Computed values

1. In3RuBa (Pm-3m, cubic): AM05 V/N 27.2 A^3/atom
2. Be3HgTe4 (Amm2, orthorhombic): DFT-r2SCAN softest optical mode frequency at q = 0 (negative if unstable) 28.50 cm^-1
3. Te2Se (P63mc), at 3 GPa: CHGNet 0.3.0+D3(BJ) (machine-learned potential) (remark: without LO-TO splitting) ω_max(Γ) 137 cm^-1
4. CdScLaZn (F-43m, cubic): PET-OMat-S (machine-learned potential) softest optical mode frequency at q = 0 (negative if unstable) 78.87 cm^-1
5. NiTaGe (P63mc, hexagonal): DFT-PBEsol softest optical mode frequency at q = 0 (negative if unstable) 121.9 cm^-1, ρab (phonon-limited, 300 K) 148.2 μΩ cm, phonon-limited resistivity along the c axis at room temperature 18.20 μΩ cm, electron-phonon mass enhancement parameter λ 0.295, electron MFP at room temperature 5.329 nm
6. W2RuN3 (Cm, monoclinic): DFT-r2SCAN intrinsic resistivity at 300 K 55.9 μΩ cm
7. hexagonal Laves phase VBe2: DFT-PBEsol ρab (phonon-limited, 300 K) 41.93 μΩ cm, phonon-limited resistivity along the c axis at room temperature 21.34 μΩ cm, electron-phonon mass enhancement parameter λ 0.161, electron MFP at room temperature 8.630 nm
8. HoBa2SbO6 (Fm-3m, cubic), biaxial ε∥ = -4.5%, (001) plane: PBE0-1/3 (remark: not the ground state) maximum site-projected spin moment 3.945 Bohr magnetons
9. TiZnLa2O6 (R-3, rhombohedral): DFT-r2SCAN (remark: without LO-TO splitting) ω_max(Γ) 721 cm^-1
10. ordered InP0.75Sb0.25 (P-43m, cubic): PET-OMat-S+D3(BJ) (machine-learned potential) (remark: without LO-TO splitting) ω_max(Γ) 297 cm^-1
11. PbMg2S3 (P-3m1, trigonal): r²SCAN+SOC formation energy per atom -1.26 eV per atom
12. GaN (R3m, rhombohedral): DFT-HSE06 calculated E_gap 3.08 eV; vs measured: GaN (hexagonal, P63mc): band gap = 3.36 eV (300 K)
13. rhombohedral BN, uniaxial [11-20] strain of -1.5%: DFT-HSE06 calculated E_gap 5.35 eV; vs measured: unstrained BN (3-layer polytype, R3m): optical gap = 5.95 eV (8 K, micro-photoluminescence)
14. MoNiO3 (R-3, rhombohedral), biaxial ε∥ = -2%, (0001) plane: r²SCAN+rVV10 mean density of states in a window of roughly ±0.2 eV centred on EF 0.269 states/eV per atom, electron spin polarization in an energy window around EF 78.09 %, maximum site-projected spin moment 1.460 Bohr magnetons, elastic strain energy 8.511 meV per atom, mean biaxial stress (tension positive) -7.067 GPa
15. Zn4CuPd (C2/m, monoclinic): DFT-PBEsol softest optical mode frequency at q = 0 (negative if unstable) 81.17 cm^-1, electron-phonon mass enhancement parameter λ 0.359, electron MFP at room temperature 13.35 nm
16. GaPdSrBa (R3m, rhombohedral): DFT-r2SCAN softest optical mode frequency at q = 0 (negative if unstable) 49.64 cm^-1